ordered AgGa$_{0.25}$Al$_{1.75}$ (space group R3m) by DFT-PBEsol -> mass density 5.222 g/cc, mean nearest-neighbour distance 2.610 angstrom, unit-cell edge length a 4.266 angstrom, cell length c 41.78 angstrom, avg. NN distance at the Ag site (8 neighbors) 2.612 angstrom
Si4Ge5C (space group R3m) by DFT-PBEsol -> mass density 4.159 g/cc, mean nearest-neighbour distance 2.268 angstrom, unit-cell edge length a 3.799 angstrom, cell length c 46.70 angstrom, avg. NN distance at the Si site (4 neighbors) 2.358 angstrom
Zr3Si3N8 (space group C2) by DFT-PBEsol -> mass density 4.740 g/cc, mean nearest-neighbour distance 1.801 angstrom, unit-cell edge length a 9.277 angstrom, lattice parameter b 7.360 angstrom, cell length c 6.654 angstrom, β (conventional cell) 133.5 °
InSb$_{3}$Se$_{3}$Te$_{3}$ (space group Cm) by PBE+D3(BJ) -> mass density 6.247 g/cc, mean nearest-neighbour distance 2.761 angstrom, unit-cell edge length a 14.66 angstrom, lattice parameter b 4.056 angstrom, cell length c 9.867 angstrom, β (conventional cell) 94.61 °
LaYRu$_{4}$As$_{4}$ (space group C2/m) by DFT-PBE -> mass density 8.425 g/cc, mean nearest-neighbour distance 2.593 angstrom, unit-cell edge length a 11.19 angstrom, lattice parameter b 4.209 angstrom, cell length c 8.416 angstrom, β (conventional cell) 112.2 °
gallium antimonide, uniaxial [001] strain of +0.8% by DFT-PBEsol -> mass density 5.554 g/cc, mean nearest-neighbour distance 2.649 angstrom, shortest Ga–X distance (X in the first shell) 2.649 angstrom, maximum first-shell Ga–neighbour separation r$_{max}$ 2.649 angstrom, mean lateral strain ε$_{lat}$ -0.235 % [experimental value: unstrained GaSb (cubic, F-43m): density 5.61 g/cm³]
Ca$_{2}$CrNiO$_{6}$ (space group P4/mmm) by DFT-PBEsol -> mass density 4.668 g/cc, mean nearest-neighbour distance 1.971 angstrom, unit-cell edge length a 3.746 angstrom, cell length c 7.271 angstrom, avg. NN distance at the Cr site (6 neighbors) 1.848 angstrom
ordered Hg$_{0.5}$Zn$_{0.5}$Te (space group P6$_{3}$mc) by DFT-r2SCAN -> mass density 6.782 g/cc, mean nearest-neighbour distance 2.698 angstrom, unit-cell edge length a 4.475 angstrom, cell length c 14.72 angstrom, avg. NN distance at the Te site (4 neighbors) 2.750 angstrom
dititanium nitride (space group R-3m) by DFT-PBE -> mass density 4.829 g/cc, mean nearest-neighbour distance 2.077 angstrom, unit-cell edge length a 3.021 angstrom, cell length c 14.32 angstrom, avg. NN distance at the Ti site (3 neighbors) 2.077 angstrom [experimental value: Ti2N (P42/mnm): density 4.91 g/cm³ (X-ray density)]
zincblende Si$_{0.5}$Ge$_{0.5}$ by DFT-PBEsol (remark: doubtful) -> mass density 3.936 g/cc, mean nearest-neighbour distance 2.399 angstrom, unit-cell edge length a 5.539 angstrom, avg. NN distance at the Ge site (4 neighbors) 2.399 angstrom
AgCuSn$_{2}$ (space group P4mm) by rev-vdW-DF2 (remark: doubtful) -> mass density 8.266 g/cc
SnO (space group Fm-3m) by DFT-PBE -> mass density 6.673 g/cc, mean nearest-neighbour distance 2.559 angstrom, unit-cell edge length a 5.118 angstrom, avg. NN distance at the Sn site (6 neighbors) 2.559 angstrom [experimental value: SnO (tetragonal, P4/nmm): density 6.446 g/cm³ (273 K)]
vanadium(III) fluoride (space group R-3c) by DFT-PBE -> mass density 3.313 g/cc, mean nearest-neighbour distance 1.947 angstrom, unit-cell edge length a 5.266 angstrom, cell length c 13.52 angstrom, avg. NN distance at the V site (6 neighbors) 1.947 angstrom [experimental value: density 3.36 g/cm³ (292 K, pycnometer), a = 5.17, c = 13.4 Å (VF3 type)]
Mg$_{2}$SnTiO$_{6}$ (space group P4/mmm) by DFT-PBEsol -> mass density 4.358 g/cc, mean nearest-neighbour distance 2.064 angstrom, unit-cell edge length a 3.905 angstrom, cell length c 7.774 angstrom, avg. NN distance at the Mg site (12 neighbors) 2.760 angstrom
InGaO2 (space group P63/mmc) by DFT-PBEsol -> mass density 7.087 g/cc, mean nearest-neighbour distance 2.066 angstrom, unit-cell edge length a 2.994 angstrom, cell length c 13.07 angstrom, avg. NN distance at the Ga site (6 neighbors) 2.002 angstrom
Pb3CdTe4 (space group Imma) by DFT-r2SCAN -> mass density 7.753 g/cc, mean nearest-neighbour distance 3.098 angstrom, unit-cell edge length a 6.468 angstrom, lattice parameter b 6.477 angstrom, cell length c 25.45 angstrom
Hf$_{4}$C$_{3}$N (space group R-3m) by DFT-PBE -> mass density 12.83 g/cc, mean nearest-neighbour distance 2.286 angstrom, unit-cell edge length a 3.272 angstrom, cell length c 31.99 angstrom, avg. NN distance at the Hf site (6 neighbors) 2.312 angstrom
Sc3GaO6 (space group R-3) by DFT-PBE -> mass density 4.342 g/cc, mean nearest-neighbour distance 2.032 angstrom, unit-cell edge length a 5.299 angstrom, cell length c 28.36 angstrom
Fe3ZnN (space group Pm-3m) by DFT-PBE (remark: doubtful) -> mass density 7.671 g/cc, mean nearest-neighbour distance 2.039 angstrom, unit-cell edge length a 3.767 angstrom, avg. NN distance at the Fe site (2 neighbors) 1.883 angstrom
ordered PbHf$_{0.5}$Ti$_{0.5}$O$_{3}$ (space group P4/mmm), optimization started from an orthorhombic Pmmm cell by DFT-r2SCAN -> mass density 9.309 g/cc, mean nearest-neighbour distance 2.145 angstrom, unit-cell edge length a 4.049 angstrom, cell length c 8.017 angstrom, minimum pair distance r$_{min}$ around Pb sites 2.784 angstrom
Li2HfO3 (space group C2/c) by DFT-PBE -> mass density 6.553 g/cc, mean nearest-neighbour distance 2.066 angstrom, unit-cell edge length a 5.439 angstrom, lattice parameter b 8.996 angstrom, cell length c 5.409 angstrom, β (conventional cell) 113.0 ° [experimental value: Li2HfO3 (Cc): density 6.54 g/cm³ (directly measured, not X-ray density)]
CdMg7S6Te2 (space group P3m1) by DFT-PBEsol -> mass density 3.009 g/cc, mean nearest-neighbour distance 2.490 angstrom, unit-cell edge length a 4.147 angstrom, cell length c 27.06 angstrom, avg. NN distance at the Mg site (4 neighbors) 2.546 angstrom
SrCo2As2 (space group I4/mmm) by DFT-PBE -> mass density 6.444 g/cc, mean nearest-neighbour distance 2.515 angstrom, unit-cell edge length a 3.903 angstrom, cell length c 12.02 angstrom, avg. NN distance at the Co site (8 neighbors) 2.544 angstrom [experimental value: a = 3.935, c = 11.83 Å]
SbO$_{2}$F (space group P4/mmm) by DFT-r2SCAN -> mass density 4.905 g/cc, mean nearest-neighbour distance 1.930 angstrom, unit-cell edge length a 3.786 angstrom, cell length c 4.079 angstrom, avg. NN distance at the Sb site (6 neighbors) 1.942 angstrom
AlBP$_{2}$ (space group P-3m1) by PBE+D3(BJ) -> mass density 2.760 g/cc, mean nearest-neighbour distance 2.090 angstrom, unit-cell edge length a 3.251 angstrom, cell length c 13.11 angstrom, avg. NN distance at the P site (3 neighbors) 2.135 angstrom
Zr2SSeTe2 (space group P3m1) by PBE+D3(BJ) -> mass density 5.879 g/cc, mean nearest-neighbour distance 2.726 angstrom, unit-cell edge length a 3.778 angstrom
MnNiS$_{2}$ (space group Fd-3m) by DFT (LDA) -> mass density 5.633 g/cc, mean nearest-neighbour distance 2.344 angstrom, unit-cell edge length a 9.429 angstrom
bcc potassium by DFT-PBEsol -> mass density 0.918 g/cc [experimental value: density 0.855 g/cm³ (bcc, 293 K)]
Cs$_{2}$In$_{2}$Br$_{3}$F$_{3}$ (space group R3m) by DFT (LDA) -> mass density 5.080 g/cc, mean nearest-neighbour distance 2.524 angstrom, unit-cell edge length a 7.210 angstrom, cell length c 17.25 angstrom, avg. NN distance at the In site (3 neighbors) 2.318 angstrom
MoTiCa2O6 (space group P4/mmm) by DFT-PBEsol -> mass density 4.557 g/cc, mean nearest-neighbour distance 2.070 angstrom, unit-cell edge length a 3.860 angstrom, cell length c 7.824 angstrom, avg. NN distance at the Mo site (6 neighbors) 1.950 angstrom
hexagonal titanium diboride by DFT-PBE -> mass density 4.490 g/cc, mean nearest-neighbour distance 1.961 angstrom, unit-cell edge length a 3.033 angstrom, cell length c 3.227 angstrom, avg. NN distance at the Ti site (12 neighbors) 2.381 angstrom [experimental value: density 4.52 g/cm³ (AlB2 type, X-ray density), a = 3.026 Å (hexagonal)]
ScB$_{2}$As$_{3}$ (space group P-6m2) by PBE+D3(BJ) -> mass density 4.947 g/cc, mean nearest-neighbour distance 2.228 angstrom, unit-cell edge length a 3.438 angstrom, cell length c 19.11 angstrom, mean distance between the Sc site and its first-shell neighbors 2.726 angstrom